InAlPSb (space group P3m1) was studied in DFT (PBE), where its softest optical mode frequency at q = 0 (negative if unstable) equals 48.88 1/cm.
Within PET-MAD-S 1.6 (machine-learned potential), a (10-10)-oriented surface of 2H-AlP (16.7 Å thick film) is found to have an E_surf of 0.89 J m-2.
ScTaO4 (space group Cmc21) was studied in r2SCAN meta-GGA, where its average volume per atom equals 12.7 Å³ per atom.
Within DFT (PBE), SrPbZrTiO6 (space group I-4) (remark: doubtful: the cell and its end members may not have kept one structure) is found to have an energy relative to the composition-weighted average of Sr2ZrTiO6 and Pb2ZrTiO6 in their I4/m forms of -0.873 meV atom⁻¹.
Within revPBE, a (110)-oriented surface of niobium phosphide (NbP) (space group I4_1md) (5.9 Å thick film) is found to have a work function Φ of 3.66 eV.
Ge_Si in hexagonal YSi2 (25% Ge substitution) was studied in RPBE, where its D(E) averaged from about 0.4 eV below to about 0.4 eV above EF equals 0.491 states/eV per atom.
Cl_Se (site 2 of 4) in PtPd3Te4Se4 (space group P3m1) (site fraction 1/12) was studied in MACE-MPA-0 (machine-learned potential), where its substitution energy equals -0.19 eV.
Sn_Al (next to 2 Co and 6 Ni) in CoNi2Al3 intermetallic (space group P-3m1) (site fraction 1/18) was studied in r²SCAN+rVV10, where its D(E) averaged from about 0.4 eV below to about 0.4 eV above EF equals 0.563 states/eV per atom.
A neutral B-on-Al antisite in FeAl2B6 (space group C2/m) (27-atom cell, from the pure elements) was studied in DFT (PBE) (remark: doubtful: it includes the strain energy of another functional's geometry), where its formation energy E_f equals 2.30 eV.
A (010)-oriented surface of GaAlB2N4 (space group Cm) (5.7 Å thick film) was studied in DFT (PBE), where its ionization potential equals 5.42 eV.
Within PET-OMAD-S (machine-learned potential), niobium tungsten silicide (NbW2Si6) (space group C2/m) is found to have a B0 of 196 GPa.
A (010)-oriented surface of tantalum boride (Ta3B4) (space group Immm) (4.9 Å thick film) was studied in PET-MAD-S 1.6 (machine-learned potential), where its E_surf equals 3.95 J m-2.
cobalt zinc oxide (CoZn4O5) (space group Immm) was studied in DFT-LDA, where its highest spin magnetic moment among all atomic sites equals 2.494 Bohr magnetons.
Within DFT (PBEsol), a (010)-oriented surface of SnGeSi4 (space group Imm2) (film thickness: 6.0 Å, termination: H) is found to have a calculated minimum direct band gap of 0.990 eV.
tin oxide (SnO) (space group Pmn2_1) was studied in GLLB-SC, where its calculated minimum direct band gap equals 3.138 eV. When SnO (P4/nmm) is measured, the smallest direct gap is 2.27 eV.
A (10-10)-oriented surface of wurtzite ZnTe (15.1 Å thick film) was studied in WC, where its ionization potential equals 5.24 eV. In the lab, ZnTe (F-43m) shows an ionisation energy of 5.79 eV.
Within DFT (PBEsol), InGaPSb (space group P3m1) is found to have a calculated band gap of 0.00 eV.
Within r²SCAN+rVV10, a sheet of HfZrN2Cl2 (space group R3m) (2 layers) is found to have an ionization potential of 6.84 eV.
Pt6Ta2Si (space group P-6) was studied in WC, where its D(E) averaged from about 0.4 eV below to about 0.4 eV above EF equals 0.557 states/eV per atom.
Within r2SCAN meta-GGA, neutral V_As (site 2 of 5) in Ga4Al2As5N (space group Pm) (simulation box of 24 atoms) is found to have an average outward breathing displacement of the defect's nearest neighbours of -0.160 Å and a greatest distance moved by any host atom of 0.542 Å.
The (110) surface of RuCoAl2 (space group P4/mmm) (4.1 Å film) was studied in DFT-LDA (remark: doubtful), where its work function Φ equals 4.92 eV.
Within DFT (PBEsol), a (110) film of InAs (about 9 Å thick, with Sb for the outermost As) is found to have an electron affinity χ of 3.87 eV.
Within DFT (PBEsol), a (111)-oriented surface of antifluorite Li2Se (space group Fm-3m) (13.7 Å thick film) is found to have an ionization potential of 4.57 eV.
A (001)-oriented surface of FeB-type TiSi (10.0 Å thick film) was studied in DFT (PBEsol), where its D(E) averaged from about 0.2 eV below to about 0.2 eV above EF equals 0.873 states/eV per atom.
SiGe (space group R-3m) was studied in DFT (PBE), where its calculated minimum direct band gap equals 0.810 eV.
A (110)-cut slab of magnesium oxide (MgO) (thickness ≈ 7 Å, Zn substituted for the outermost Mg) was studied in DFT (PBEsol), where its ionization potential equals 5.74 eV.
Within PET-OMAD-S (machine-learned potential), the (010) surface of Li2TaSbN4 (space group C2/m) (7.7 Å film) is found to have an E_surf of 2.02 J m-2.
Within DFT (PBEsol), neutral V_W in a sheet of tungsten sulfide (WS2) (simulation box of 36 atoms) is found to have an electron affinity χ of 5.40 eV.
Ag (space group Fm-3m) was studied in MACE-MPA-0 (machine-learned potential), where its average volume per atom equals 18.0 Å³ per atom. In the lab, it shows a volume of 17.06 Å³/atom (diffraction).
FeNiC2O6 (space group R-3) was studied in DFT (PBEsol), where its density equals 4.297 g cm⁻³, its ⟨dNN⟩ equals 1.451 Å, its cell parameter a equals 4.621 Å, its unit-cell edge length c equals 14.71 Å, its mean separation ⟨d⟩ between iron and its 6 closest neighbors equals 2.086 Å and its mean separation ⟨d⟩ between nickel and its 6 closest neighbors equals 2.067 Å.
magnesium zinc fluoride (MgZnF4) (space group P-42_1m) was studied in SevenNet-l3i5 (machine-learned potential), where its elastic tensor component C44 equals 41.34 GPa, its isotropic Poisson ratio (VRH) equals 0.309, its polycrystalline longitudinal sound velocity equals 6.173 km s⁻¹, its speed of sound (shear waves, polycrystal) equals 3.244 km s⁻¹ and its elastic-constant Debye temperature TD equals 475.0 K.
Neutral C_i in hafnium zirconium nitride (HfZr2N3) (space group P-3m1) (supercell size: 36 atoms, reference: pure elements) was studied in DFT (PBE), where its formation energy E_f equals 4.27 eV.